compound & space group & case & measured & method & remark & result \\
\hline
PtIrTaW & Pmm2, #25 & - & - & revPBE & - & DOS within ~0.2 eV of E$_{F}$ 0.678 states/eV per atom; mean carrier speed at the Fermi energy 4.140 10⁵ m/s \\
AuLiO & Fddd, #70 & P = 15 GPa & - & r²SCAN & - & V/N 11 Å³ per atom \\
L12 Cu$_{3}$Pt & - & - & - & r²SCAN & doubtful & mean carrier speed at the Fermi energy 5.682 10⁵ m/s \\
B1 InN & - & - & - & PBE+D3 & doubtful & DOS within ~0.2 eV of E$_{F}$ 0.011 states/eV per atom \\
Ti$_{2}$SnBa$_{3}$O$_{9}$ & P4/mmm, #123 & uniaxial strain ε = +0.8% along [001] & - & PBE & - & electron band mass 0.66 m₀ \\
NaBiO2 & R-3m & - & NaBiO2 (C2/c): volume = 15.60 Å³/atom (diffraction) & PBEsol & - & V/N 15 Å³ per atom \\
matlockite (PbFCl) & P4/nmm & - & refractive index = 2.15 (single crystal, at 420 nm) & r²SCAN & - & min. optical phonon freq. at Γ (imag. as negative) 42.74 cm^-1; direction-averaged optical dielectric constant 4.288; zero-frequency electronic refractive index (directional average) 2.071; Δn (n$_{e}$ − n$_{o}$) -0.127 \\
Ga$_{4}$Eu & I4/mmm, #139 & - & - & LDA (VWN) & doubtful & DOS within ~0.2 eV of E$_{F}$ 0.360 states/eV per atom; spin polarisation near the Fermi level 37.26 % \\
VTaO$_{5}$ & Pmc2$_{1}$, #26 & - & - & LDA & - & computed minimum direct band gap 1.824 eV \\
ordered In$_{0.5}$Ga$_{0.5}$S$_{0.5}$Te$_{0.5}$ & Pm, #6 & - & - & PBE & - & formation energy per atom -0.4 eV per atom \\
ordered Cs$_{0.75}$Rb$_{0.25}$F & Cmmm, #65 & - & - & LDA & doubtful & hole conductivity effective mass (directional harmonic mean) 2.048 m₀ \\
ordered Hf$_{0.75}$Ti$_{0.25}$S$_{0.25}$Se$_{1.75}$ & - & nanosheet, in-plane strain: +4%, biaxial & - & PBE & - & EA 5.5 eV \\
ordered In$_{0.5}$Al$_{1.5}$O$_{3}$ & R3, #146 & - & - & vdW-DF & - & hole conductivity effective mass (directional harmonic mean) 2.496 m₀ \\
CdCO & I2$_{1}$2$_{1}$2$_{1}$, #24 & +3% (001) biaxial strain & - & PBEsol & - & V/N 18 Å³ per atom \\
Sn$_{3}$HfS$_{2}$Se$_{6}$ & P3m1, #156 & - & - & HSE06@PBE & - & computed energy gap 1.2 eV \\
TaGaC$_{2}$ & P6$_{3}$mc, #186 & - & - & PET-OMAD-S (machine-learned potential) & - & K$_{0}$ 165 GPa \\